## UNi2B2C [I4/mmm, #139]
DFT-r2SCAN results
magnetic moment per atom: 0.00 μB/atom

## MgRuCo2C [P4/mmm, #123], (001) in-plane biaxial strain of -1.5%
DFT-PBEsol results
magnetic moment per atom: 0.07 μB/atom

## KNiGaF6 [P312], spins 120° spiral
DFT-HSE06 results
magnetic moment per atom: 0.00 μB/atom

## Ni3Fe [I4/mmm, #139]
DFT-HSE06 results
magnetic moment per atom: 1.41 μB/atom
experimental value: Ni3Fe (Cu3Au type, Pm-3m): saturation moment per atom = 1.2 μB (ordered, approximate)

## HfPdFeGa [I-4m2, #119], [001], [110] shear strain component = +1.2%
DFT-PBEsol results
magnetic moment per atom: 0.00 μB/atom

## AgMn2GaTe4 [I-42m, #121], with the lattice vectors of AgCd2GaTe4
DFT-HSE06 results
magnetic moment per atom: 1.25 μB/atom

## Nd3FeSn [Pm-3m]
DFT-r2SCAN results
remark: doubtful
magnetic moment per atom: 1.97 μB/atom

## RuCo3 [P4/mmm, #123], with the lattice vectors of MnCo3
DFT-r2SCAN results
magnetic moment per atom: 1.86 μB/atom

## Cs2NaMnH6 [P-3m1, #164], ferromagnetic alignment
CAM-B3LYP results
magnetic moment per atom: 0.20 μB/atom

## Tl2RhF6 [Fm-3m], -1% uniaxial strain along [110]
DFT-r2SCAN results
magnetic moment per atom: 0.11 μB/atom

## ScMn3Cu12 [P4/mmm, #123]
DFT-PBEsol results
remark: not the ground state
magnetic moment per atom: 0.76 μB/atom

## inverse Heusler Mn2CoAl, [110], [001] shear strain component = +1.8%
PBEsol+SOC results
remark: doubtful
magnetic moment per atom: 0.50 μB/atom
experimental value: unstrained Mn2CoAl (F-43m): saturation moment per atom = 0.4825 μB (polycrystal, spontaneous magnetisation from isotherms at 2 K up to 10 T)

## Ba2MnZn2As2O2 [I4/mmm, #139], AFM, alternating (110) planes
DFT-PBEsol results
magnetic moment per atom: 0.00 μB/atom

## FePt3Cu2 [P4/mmm, #123]
DFT-PBEsol results
magnetic moment per atom: 0.66 μB/atom

## Rb3OsS4 [I4/mmm, #139]
DFT-PBEsol results
magnetic moment per atom: 0.08 μB/atom

## Fe2Rh3Pt2Ni [Pmm2, #25], with the lattice vectors of Fe2Co3Pt2Ni
DFT-r2SCAN results
magnetic moment per atom: 1.29 μB/atom

## full-Heusler Co2FeAl, (110) in-plane biaxial strain of +2.4%
TM results
magnetic moment per atom: 1.25 μB/atom
experimental value: unstrained Co2FeAl (L2_1, Fm-3m): saturation moment per atom = 1.32 μB (4 K)

## UCu2P2 [P-3m1, #164]
DFT-r2SCAN results
magnetic moment per atom: 0.40 μB/atom

## MnGe2 [I4/mcm]
DFT (LDA) results
magnetic moment per atom: 0.00 μB/atom

## FeIr6Cu [P4/mmm]
BLYP results
magnetic moment per atom: 0.43 μB/atom

## FeAg2ZnO4 [P2/m], spins 120° spiral
DFT-PBEsol results
magnetic moment per atom: 0.00 μB/atom

## LaCoGe [P4/nmm]
PBEsol+SOC results
magnetic moment per atom: 0.12 μB/atom

## Tl2FeSnTe4 [I-42m, #121]
SOGGA results
magnetic moment per atom: 0.00 μB/atom

## KVF2Cl2 [P4/mmm, #123]
DFT-r2SCAN results
magnetic moment per atom: 0.33 μB/atom